{"compound": "cubic Cu₄PdSc", "space_group": "F4̄3m", "method": "AM05", "V/N [A^3/atom]": 13.2}
{"compound": "SnPb4Se4Te", "space_group": "R3m", "method": "DFT (LDA)", "V/N [A^3/atom]": 27.7}
{"compound": "cubic aluminum niobate (AlNbO₄)", "space_group": "F4̄3m", "method": "hybrid DFT (HSE06)", "V/N [A^3/atom]": 23.4}
{"compound": "monoclinic Mo₃NbTi₂", "space_group": "Pm", "method": "DFT (PBEsol)", "V/N [A^3/atom]": 15.8}
{"compound": "trigonal Pb₆GeSn₅", "space_group": "P3m1", "method": "PET-MAD-S 1.6 (machine-learned potential)", "V/N [A^3/atom]": 37.4}
{"compound": "YAlO3", "space_group": "R-3c", "method": "DFT (r2SCAN)", "V/N [A^3/atom]": 10.1, "observed": "YAlO3 (P63/mmc): volume 12.34 Å³/atom (diffraction)"}
{"compound": "hcp Ru", "space_group": "P63/mmc", "method": "DFT (PBEsol)", "V/N [A^3/atom]": 13.3, "observed": "volume 13.55 Å³/atom (diffraction)"}
{"compound": "trigonal TlAgGeH₆", "space_group": "P312", "method": "AM05", "V/N [A^3/atom]": 12.5}
{"compound": "monoclinic ZnSbS₃", "space_group": "C2/m", "method": "DFT (LDA)", "V/N [A^3/atom]": 21.9}
{"compound": "cubic AlLiCs₂Cl₆", "space_group": "Fm3̄m", "method": "DFT (PBEsol)", "V/N [A^3/atom]": 24.8}
{"compound": "tetragonal ScSbS", "space_group": "P4/nmm", "method": "SevenNet-0 (machine-learned potential)", "V/N [A^3/atom]": 23.1}
{"compound": "Ga4AlAs3N2", "space_group": "C2", "method": "PET-OMAD-S (machine-learned potential)", "V/N [A^3/atom]": 17.1}
{"compound": "cubic barium zirconate", "system": "under uniaxial strain of -2% in the [001] direction", "method": "DFT (r2SCAN)", "V/N [A^3/atom]": 14.7, "observed": "unstrained BaZrO3 (Pm-3m): volume 14.73 Å³/atom (diffraction)"}
{"compound": "MoNi4", "space_group": "I4/m", "system": "-1.5% biaxial strain in the (001) plane", "method": "HISS", "V/N [A^3/atom]": 11.0, "observed": "unstrained MoNi4 (I4/m): volume 11.66 Å³/atom (diffraction)"}
{"compound": "CaB2SiO6", "space_group": "R-3", "system": "-1% biaxial strain in the (11-20) plane", "method": "DFT (r2SCAN)", "V/N [A^3/atom]": 9.3}
{"compound": "tetragonal ZnZrTi₂", "space_group": "P4mm", "method": "DFT (PBEsol)", "V/N [A^3/atom]": 17.3}
{"compound": "Sn3S2Se4", "space_group": "Cm", "system": "+0.5% biaxial strain in the (001) plane", "method": "r2SCAN+D3(BJ)", "V/N [A^3/atom]": 25.4}
{"compound": "tetragonal MoTa₅Ti₂", "space_group": "I4/mmm", "method": "DFT (r2SCAN)", "V/N [A^3/atom]": 17.4}
{"compound": "Sr4As2O", "space_group": "I4mm", "method": "TM", "V/N [A^3/atom]": 27.3}
{"compound": "monoclinic ordered InSe₀.₇₅S₀.₂₅", "space_group": "Pm", "method": "rVV10", "V/N [A^3/atom]": 30.1}
{"compound": "spinel germanium nitride", "system": "under uniaxial strain of +2% in the [001] direction", "method": "DFT (r2SCAN)", "V/N [A^3/atom]": 10.0}
{"compound": "monoclinic Ag₂CuNi", "space_group": "C2/m", "method": "DFT (PBEsol)", "V/N [A^3/atom]": 13.8}
{"compound": "Al2Si", "space_group": "P4/nmm", "method": "DFT (r2SCAN)", "V/N [A^3/atom]": 16.1}
{"compound": "tetragonal Al₄Ti", "space_group": "I4/mmm", "method": "SCAN", "V/N [A^3/atom]": 16.1}
{"compound": "GaB", "space_group": "R3m", "method": "PET-OMat-S (machine-learned potential)", "remark": "doubtful: it relaxed to a cell whose proportions differ from the given one's by over 8%", "V/N [A^3/atom]": 12.9}
{"compound": "cubic WV₄Ti", "space_group": "F4̄3m", "method": "optB88-vdW", "V/N [A^3/atom]": 14.3}
{"compound": "tetragonal RuHfBaAs₂", "space_group": "I4̄m2", "method": "DFT (PBEsol)", "V/N [A^3/atom]": 22.4}
{"compound": "hexagonal Co₅Fe", "space_group": "P6̄2m", "method": "HISS", "remark": "doubtful: the cell isn't fully relaxed", "V/N [A^3/atom]": 12.1}
{"compound": "rhombohedral Ga₂Hf₅C₃", "space_group": "R3̄m", "system": "at 4 GPa", "method": "DFT (PBEsol)", "V/N [A^3/atom]": 14.9}
{"compound": "tetragonal Fe₂Pt₅Ni", "space_group": "I4/mmm", "method": "HISS", "V/N [A^3/atom]": 14.4}
{"compound": "hexagonal PbFe₃Sb₂", "space_group": "P6̄m2", "method": "hybrid DFT (HSE06)", "V/N [A^3/atom]": 20.7}
{"compound": "monoclinic Cu₂Pt₂AsPS₄", "space_group": "Cm", "method": "DFT (r2SCAN)", "V/N [A^3/atom]": 17.0}